Calculated properties

At the r2SCAN meta-GGA level, orthorhombic Ti₃NbN₄ (Cmmm) shows a heat of formation of -1.78 eV atom⁻¹. At the DFT (PBEsol) level, the (10-10) surface of hexagonal InGaO3 (P63/mmc) (5.8 Å film) shows a VBM depth below vacuum of 6.38 eV. At the r2SCAN+D4 level, a Sb-for-Te substitution (SbTe) in B1 BaTe (1 in 16) shows a total spin moment m_s of the cell of 1 μ_B and a largest atomic spin magnetic moment of 0.467 μ_B. At the r2SCAN+D3(BJ)-ATM level, rhombohedral RbSbF₆(112̄0) surface (R3̄) (7.7 Å film) shows a VBM depth below vacuum of 10.20 eV. At the r2SCAN+rVV10 level, a neutral La interstitial in LaPd2As2 (I4/mmm) (25-atom cell, from the pure elements) (remark: doubtful: it includes the strain energy of another functional's geometry) shows a defect formation energy of 2.13 eV. According to BLYP, orthorhombic Sr₂CuO₃(100) surface (Immm) (3.6 Å film) has a calculated energy band gap of 0.00 eV. As measured, bulk Sr2CuO3 (single-chain cuprate, Immm) has a band gap of 1.5 eV. At the DFT (PBEsol) level, rhombohedral BaScAlB₂O₇ (R3) shows an effective mass of electrons of 0.57 mₑ. At the r2SCAN meta-GGA level, an atomically thin sheet of InAlSTe₂ shows an electronic DOS in a window of about ±0.4 eV centered on the Fermi energy of 0.256 states/eV per atom. At the PBE0@PBE level, layered hexagonal AlN shows a calculated energy band gap of 5.41 eV. As measured, AlN (wurtzite, P63mc) has a band gap of 6.02 eV (298 K). According to DFT (PBEsol), orthorhombic Nb₃Al₅ (Pmmm) has an a of 3.832 Å, a cell parameter along the b axis of 4.037 Å and a unit-cell edge length c of 8.294 Å. At the SevenNet-0 (machine-learned potential) level, Sb substituting for Mn in MnSe (R-3m) (1 in 14) shows a substitution energy E_sub of 0.74 eV. According to PW91, the (110) surface of zinc-blende AlP (F-43m) (11.7 Å film) has a VBM depth below vacuum of 5.61 eV.